Simulation summary

| compound | space group | system | theory | remark | result | measured |
|---|---|---|---|---|---|---|
| NbSi₂ (niobium disilicide) | P3₁12, No. 151 | Zr replacing Nb, 1 in every 9 substituted | DFT (PBEsol) | - | density of states within about 0.4 eV of the Fermi level 0.305 states/eV per atom | - |
| Ba (barium) | Fm-3m, No. 225 | (111) facet, film 3.6 angstroms in thickness | MS2 | - | surface energy 0.37 J/m2 | - |
| CrMnAs₂ | Pmc2₁, No. 26 | - | DFT (LDA) | doubtful | density of states within about 0.2 eV of the Fermi level 0.550 states/eV per atom; spin polarisation near the Fermi level -25.57 % | - |
| RbAgHfTe₃ | P2₁/m, No. 11 | - | PET-MAD-S 1.6 (machine-learned potential) | - | formation energy -0.94 eV/atom | - |
| B-niobium pentoxide | - | - | DFT (PBEsol) | - | lattice constant a 12.79 Å; lattice constant b 4.887 Å; lattice constant c 5.552 Å | a = 12.73 Å (crystal structure determination, on the paper's own axes) |
| Bi₃AsSb₄Se₆Te₆ | Pm, No. 6 | - | r2SCAN+rVV10 | - | calculated band gap 0.31 eV | - |
| half-Heusler ScAuSn | F-43m | (110) surface, 16.1 Å film | LAK | doubtful: it includes the strain energy of another functional's geometry | surface energy 1.22 J/m2 | - |
| CoNiSi₄ | R-3m, No. 166 | - | DFT (r2SCAN) | - | density of states within about 0.4 eV of the Fermi level 0.170 states/eV per atom | - |